compound  space group  system  experiment  method  remark  result
Zn5SeS4  I-4  -  -  HSE06+D3  -  calculated band gap 3.2 eV
Mg2Ga5  I4/mmm  (310)-oriented surface  -  r²SCAN  -  work function 3.8 eV
lutetium oxyfluoride  P21/c  -  -  r2SCAN, from the elastic constants  -  longitudinal sound speed of a polycrystal 5.08 km/s; shear sound speed of a polycrystal 2.67 km/s; Debye temperature from the elastic constants 373 K
SrTi5O11  P21/c  -  -  r2SCANh  -  electronic permittivity 5.01; lowest optical vibration at Γ 69 cm⁻¹; highest vibration at Γ, with the longitudinal shift 903 cm⁻¹
Tb4N3  I4/mmm  (101) surface  -  r²SCAN  -  work function 2.5 eV
SrMgAg2  Pnma  -  -  r²SCAN  -  bulk modulus 39 GPa
LiAg3O4  P-1  temperature: 300  -  r²SCAN  -  share of the heat-carrying phonons' scattering that is by four-phonon collisions at 300 K by the Boltzmann equation in r2SCAN 8.4 %; free path beyond which half of the heat is carried at 300 K by the Boltzmann equation in r2SCAN 18.4 nm
GaAlTe2  P-6m2  -  -  r2SCAN+rVV10  without LO-TO splitting  highest zone-center phonon 438 cm⁻¹
Sc2NiSi  P21/m  -  -  r²SCAN  -  volume 17 Å³ per atom
chalcopyrite silver aluminum telluride  -  temperature: 300  -  r²SCAN  -  lattice thermal conductivity in its best direction at 300 K by the Boltzmann equation in r2SCAN 1.66 W/(m K); mean lattice thermal conductivity with one isotope of each element at 300 K by the Boltzmann equation in r2SCAN 1.64 W/(m K); share of the heat-carrying phonons' scattering that is by four-phonon collisions at 300 K by the Boltzmann equation in r2SCAN 24.0 %; free path beyond which half of the heat is carried at 300 K by the Boltzmann equation in r2SCAN 67.3 nm; lattice thermal conductivity along a at 300 K by the Boltzmann equation in r2SCAN 1.66 W/(m K); lattice thermal conductivity along b at 300 K by the Boltzmann equation in r2SCAN 1.66 W/(m K)
Cu2CdGeS4  I-42m  -  -  r²SCAN  -  bulk modulus 77 GPa
pyrite-type MgSe2  -  -  -  r²SCAN  -  lattice thermal conductivity in its best direction at 300 K by the Boltzmann equation in r2SCAN 6.41 W/(m K); rise in the lattice thermal conductivity in r2SCAN at 300 K with one isotope of each element 6.63 %
ScHfTi2Sb2  I4mm  -  -  PBEsol  -  density 7.83 g/cm³; energy above competing phases 11 meV/atom; states at Fermi level 0.77 per eV per atom
Fe7Ni2  C2/m  -  -  r²SCAN  -  calculated band gap 0.0 eV
NaCaSiO3(OH)  P21  -  volume 11.62 Å³/atom (diffraction)  r2SCANh  -  volume 12 Å³ per atom
NaSr2Au4  P-1  start: r²SCAN  -  G₀W₀@r2SCAN  -  lifetime of electrons at 2 eV by G0W0 4.9 fs; inelastic mean free path of electrons at 2 eV by G0W0 1.77 nm; lifetime of holes at 2 eV by G0W0 7.4 fs; inelastic mean free path of holes at 2 eV by G0W0 2.8 nm; inelastic mean free path of electrons at 5 eV by G0W0 0.5 nm
Mg3CdSe4  P-43m  -  -  r2SCAN+rVV10  -  volume 27 Å³ per atom
Zr4N3  C2/m  (201)-oriented surface  -  r²SCAN  -  work function 3.3 eV
Mg3CdO4  Cm  -  -  r²SCAN  -  lattice thermal conductivity in its best direction at 300 K by the Boltzmann equation in r2SCAN 28.37 W/(m K)
zinc indium sulfide  R3m  -  -  r2SCAN+rVV10  -  free path beyond which half of the heat is carried at 300 K by the Boltzmann equation in r2SCAN 31.9 nm; mean lattice thermal conductivity with one isotope of each element at 300 K by the Boltzmann equation in r2SCAN 3.90 W/(m K); share of the heat-carrying phonons' scattering that is by four-phonon collisions at 300 K by the Boltzmann equation in r2SCAN 13.0 %
Ruddlesden–Popper Sr4Ti3O10  -  -  -  an optimally tuned hybrid (PBE-based, with a spin-orbit correction)  -  calculated excess of the least direct gap over the band gap, by the optimally tuned hybrid 0.31 eV
ZrMnSi  Pnma  -  -  r²SCAN  -  width of the hyperbolic range of photon energy 0.00 eV; chroma C* 3; lightness L* 76; redness a* -2; yellowness b* 2; share of sunlight that a flat surface absorbs 47 %
V5B6  Cmmm  -  -  r²SCAN  -  density 5.59 g/cm³; energy above competing phases 4 meV/atom; cohesive energy 6.39 eV/atom; states at Fermi level 0.34 per eV per atom
Nd3Ni2Sn7  Cmmm  -  -  r²SCAN  4f moments left out  magnetic moment 0.0 μB per atom
YTiN2  R-3m  -  -  Meep, on r2SCAN  -  contrast of the mask's dense lines 98.0 %; mask's difference in best focus between two pitches 5.9 nm
chalcopyrite copper gallium sulfide  I-42d  temperature: 300  thermal conductivity 9.3 W/(m K) (295 K)  r²SCAN  -  lattice thermal conductivity in its best direction at 300 K by the Boltzmann equation in r2SCAN 12.00 W/(m K); mean lattice thermal conductivity with one isotope of each element at 300 K by the Boltzmann equation in r2SCAN 11.09 W/(m K); share of the heat-carrying phonons' scattering that is by four-phonon collisions at 300 K by the Boltzmann equation in r2SCAN 13.8 %; free path beyond which half of the heat is carried at 300 K by the Boltzmann equation in r2SCAN 212.3 nm; lattice thermal conductivity along a at 300 K by the Boltzmann equation in r2SCAN 10.52 W/(m K); lattice thermal conductivity along b at 300 K by the Boltzmann equation in r2SCAN 10.52 W/(m K)
PdTe5  P-3m1  (0001) surface  -  r²SCAN  -  work function 4.4 eV
Li4Ni3Ti5O16  Cm  -  -  r2SCAN+U  -  density 4.17 g/cm³; energy above competing phases 35 meV/atom
MgPt7Ge2  I4/mmm  -  -  r²SCAN  -  formation energy -0.5 eV per atom
GaCrTeO6  P42nm  temperature: 300  -  PBEsol  -  share of the heat-carrying phonons' scattering that is by four-phonon collisions at 300 K by the Boltzmann equation in PBEsol 4.7 %; free path beyond which half of the heat is carried at 300 K by the Boltzmann equation in PBEsol 79.2 nm
L12 Fe3Pt  Pm-3m  -  ordered moment 2.7 μB (for Fe), saturation moment per atom 2.15 μB  r²SCAN  -  largest atomic moment 3.11 μB; magnetisation 2.08 T; size of the spin polarisation at Fermi level 77 %; lead of parallel spins over the best other order 118 meV per magnetic atom
perovskite-type PrRh3B  -  (221)-oriented surface  -  r²SCAN  -  work function 3.8 eV